[PET-OMAD-S (machine-learned potential)] MgY2Ag (Fm-3m): mean atomic volume = 24.5 Å³ per atom
[SevenNet-0 (machine-learned potential)] Pd3Ir3GeSi2 (#174): heat of formation = -0.57 eV/atom
[DFT-LDA] PbGeS2 (#166): mean atomic volume = 21.6 Å³ per atom
[r2SCAN meta-GGA] Tl2ZrBr6 (R-3): theoretical bandgap energy = 2.89 eV
[PBEsol+SOC] VNi2Zn (#123): electronic DOS in a window of about ±0.2 eV centered on the Fermi energy = 0.666 states/eV per atom
[SevenNet-0+D3(BJ) (machine-learned potential)] In7PAs6 (#160), +2% [11-20] uniaxial strain, lateral dimensions fixed: wavenumber of the lowest-lying optical phonon at the Brillouin zone centre (negative if imaginary) = 22.77 1/cm
[PET-OMAD-S (machine-learned potential)] Ta3Cu (#223): polycrystalline P-wave velocity = 4.127 km s⁻¹, transverse sound velocity v_t of the polycrystalline aggregate = 2.039 km s⁻¹, elastic Debye temperature θ_D = 268.8 K
[HSE06 hybrid DFT] hexagonal Li3Sb (P63/mmc): theoretical bandgap energy = 0.91 eV [measured: band gap 1.0 eV (hexagonal, n-type photocathode)]
[DFT (PBEsol)] Ti3As4 (#220): wavenumber of the lowest-lying optical phonon at the Brillouin zone centre (negative if imaginary) = 88.74 1/cm
[r2SCAN meta-GGA] InAlPAs (Pmc21): wavenumber of the lowest-lying optical phonon at the Brillouin zone centre (negative if imaginary) = 48.12 1/cm, direction-averaged lattice contribution to the thermal conductivity at 300 K = 23.11 W m-1 K-1, average κ_L at 300 K (isotopically pure) = 23.16 W m-1 K-1
[HSE06 hybrid DFT] Ba4B2O6BrCl (#156): theoretical minimum direct band gap = 4.858 eV
[SevenNet-l3i5 (machine-learned potential)] Cs2MgPbSe2S2 (C2): highest zone-center phonon frequency of the computed cell = 297.4 1/cm, formation energy referenced to the I-42m phases of Cs2MgPbSe4 and Cs2MgPbS4 = 3.020 meV atom⁻¹
[PET-OMat-S (machine-learned potential)] ZnAgVO4 (I-4): arithmetic mean of the Voigt and Reuss shear moduli = 17.90 GPa, VRH Young's modulus = 47.58 GPa, single-crystal elastic constant C11 = 72.66 GPa, single-crystal elastic constant C12 = 44.15 GPa, single-crystal elastic constant C13 = 33.32 GPa, single-crystal elastic constant C33 = 56.93 GPa
[optPBE-vdW] SrAuSi (#187): mean atomic volume = 25.1 Å³ per atom
[LDA (VWN)] Mn2FeAl (#123): electronic DOS in a window of about ±0.2 eV centered on the Fermi energy = 0.888 states/eV per atom, Fermi-surface average of v_F = 2.499 10⁵ m/s, spin polarization near the Fermi level = 10.06 %, maximum local spin moment = 1.775 μ_B
[DFT (PBEsol)] SrPd2P2 (I4/mmm): c-axis resistivity–mean free path product = 9.934 10⁻¹⁶ Ω m²
[r2SCAN meta-GGA] TaTiB4 (#47), superlattice with 1/1 periodicity: average distance from Ta to its 12 nearest neighbors = 2.412 Å
[DFT (PBEsol)] VMn3In2C2 (#156): wavenumber of the lowest-lying optical phonon at the Brillouin zone centre (negative if imaginary) = 68.78 1/cm
[SevenNet-l3i5 (machine-learned potential)] Cs2ZnSn (#63) (remark: doubtful: it relaxed to a cell whose proportions differ from the given one's by over 8%): elastic Debye temperature θ_D = 93.77 K
[DFT (PBEsol)] VMoP2 (#164): heat of formation = -0.84 eV/atom
[DFT (PBEsol)] Ag2Ru5 (#139) (remark: without LO-TO splitting): maximum zone-center phonon frequency (no LO-TO splitting) = 230 1/cm
[OFR2] CaCu2GeSi (#107): electronic DOS in a window of about ±0.2 eV centered on the Fermi energy = 0.307 states/eV per atom
[HSEsol] CsCl-type MnRh, (110)-plane biaxial strain: +2.4%: theoretical bandgap energy = 0.00 eV
[HISS+SOC] Rb2TlI3 (#71): elastic Debye temperature θ_D = 103.5 K
[rVV10] TaAl2 (#180), at 10 gigapascals: mean atomic volume = 15.9 Å³ per atom
[r2SCAN meta-GGA] AlB5P5As (#6), +2% [010] uniaxial strain, lateral dimensions fixed: wavenumber of the lowest-lying optical phonon at the Brillouin zone centre (negative if imaginary) = 78.94 1/cm
[HSE12] HgIn4Sb4S (#160): theoretical bandgap energy = 0.37 eV
[PET-OMat-S (machine-learned potential)] ScTi2Fe3 (#123): mean atomic volume = 13.6 Å³ per atom
[HSE06 hybrid DFT] VRu2Zn (#123): mean atomic volume = 13.2 Å³ per atom
[B1WC] GaCl (Cmcm): theoretical minimum direct band gap = 1.249 eV
[r2SCAN+D4] ZnCd4SSe4 (Imm2): reciprocal of the direction-averaged inverse hole effective mass = 0.275 m₀
[DFT (PBEsol)] Te (P3121), at 2 GPa: mean atomic volume = 30.5 Å³ per atom [measured: Te (P3121) at ambient pressure: volume 34.00 Å³/atom (diffraction)]